Calculated properties

Within PBEsol, tetragonal CuSrSF in P4/nmm (under uniaxial strain of -2.4% in the [001] direction) is found to have an atomic volume of 16.2 Å³/atom. In the lab, unstrained CuSrSF (P4/nmm) shows a volume of 16.94 Å³/atom (diffraction).

monoclinic C12H16CdN2S8 in C2/m was studied in rVV10 (remark: doubtful), where its reciprocal of the direction-averaged inverse hole effective mass equals 2.499 m_e.

Within HSE12, cubic perovskite MoBaO3 in Pm-3m is found to have a calculated E_gap of 0.00 eV.

monoclinic C12H28NiP2Se4 in P21/c (4.5 GPa) was studied in r2SCAN (remark: doubtful), where its effective mass of electrons equals 2.25 m_e.

Within r2SCAN, monoclinic ordered In0.75Al0.25P0.75As0.25 in Cm (under biaxial strain of +2.4% in the (010) plane, other dimensions fixed) is found to have a mean NN distance of 2.494 angstrom, a shortest center-to-vertex distance in the Al coordination polyhedron of 2.415 angstrom and a maximum first-shell Al–neighbour separation r_max of 2.510 angstrom.

Within PBEsol+SOC, bcc hafnium is found to have a DOS near EF (about ±0.2 eV) of 1.768 states/eV per atom and a mean Fermi speed of 4.050 10⁵ m/s.

Within HSE06+D3, SnGeSSe3 in P21/m (+4.5% biaxial strain in the (100) plane, other dimensions held) is found to have a mean NN distance of 2.572 angstrom, a shortest center-to-vertex distance in the Ge coordination polyhedron of 2.456 angstrom and a maximum first-shell Ge–neighbour separation r_max of 2.616 angstrom.

triclinic C8H8ClNO6 in P-1 (2 GPa) was studied in rVV10, where its atomic volume equals 9.0 Å³/atom. Experiment gives C8H8ClNO6 (P-1) at ambient pressure a volume of 10.37 Å³/atom (223 K, diffraction).

Within PBE0, KHSe in P21/m (remark: doubtful: it relaxed to a cell whose proportions differ from the given one's by over 8%) is found to have a calculated E_gap of 4.37 eV.

trigonal EuCd2Sb2 in P-3m1 was studied in MACE-MPA-0 (machine-learned potential), where its heat of formation equals -0.51 eV per atom.

trigonal Cd2TaTi3C2 in P3m1 (at the lattice parameters of Ti3TaIn2C2) was studied in PET-MAD-S 1.6 (machine-learned potential), where its incompressibility equals 129 GPa.

orthorhombic ZnBa2O3 in Immm (under uniaxial strain of +2% in the [100] direction) was studied in PBEsol, where its effective mass of electrons equals 0.58 m_e.

Within PET-OMAD-S (machine-learned potential), monoclinic InZnAuSe3 in Cc (P1 configuration, 71% heteroatomic pairs) is found to have a heat of formation of -0.37 eV per atom.

Within MVS, rhombohedral Ni3Co3W2 in R32 (under biaxial strain of +2.25% in the (0001) plane) is found to have a calculated E_gap of 0.00 eV.

trigonal AsSeBr in P3m1 was studied in OFR2, where its effective mass of electrons equals 0.42 m_e.

Within PBEsol, hexagonal InScS2 in P63/mmc (under biaxial strain of -1% in the (10-10) plane) is found to have an atomic volume of 21.1 Å³/atom.

Within MACE-MPA-0 (machine-learned potential), hexagonal Ni3SmB2 in P6/mmm (remark: doubtful: it relaxed to a cell whose proportions differ from the given one's by over 8%) is found to have a VRH shear modulus G of 94.01 GPa, a Young's modulus (Voigt–Reuss–Hill average) of 240.2 GPa, an elastic tensor component C11 of 302.1 GPa, an elastic tensor component C12 of 80.32 GPa, an elastic tensor component C13 of 139.6 GPa and an elastic tensor component C33 of 304.4 GPa.

Within PBEsol, trigonal ordered LaGaZn0.5Cd0.5 in P-3m1 is found to have an atomic volume of 23.5 Å³/atom.

triclinic C10H10Cl2HgN6O2 in P-1 was studied in HSE06+D3, where its calculated minimum vertical band gap equals 3.926 eV.

Cd7Se5Te2 in R3m was studied in PET-OMAD-S (machine-learned potential), where its VRH shear modulus G equals 14.01 GPa, its Young's modulus (Voigt–Reuss–Hill average) equals 38.25 GPa, its elastic tensor component C11 equals 70.64 GPa, its elastic tensor component C12 equals 37.65 GPa, its elastic tensor component C13 equals 33.47 GPa and its elastic tensor component C33 equals 75.37 GPa.

tetragonal AgCo3Ti8 in P4/mmm was studied in PET-OMat-S (machine-learned potential), where its lowest optical-branch frequency at the BZ center (negative for an imaginary mode) equals 51.39 cm⁻¹.

Zr8FeCoZn2 in I4/mmm was studied in PBEsol, where its DOS near EF (about ±0.4 eV) equals 0.872 states/eV per atom, its spin polarization ratio near the Fermi energy equals -8.44 %, its VRH shear modulus G equals 45.08 GPa, its Young's modulus (Voigt–Reuss–Hill average) equals 119.9 GPa, its elastic tensor component C11 equals 170.9 GPa and its elastic tensor component C12 equals 97.99 GPa.

Within optB88-vdW, Nb2Sn3S10 in C2/m is found to have a calculated E_gap of 0.15 eV.

Within r2SCAN, monoclinic TaCaO2 in C2/m is found to have an atomic volume of 11.8 Å³/atom.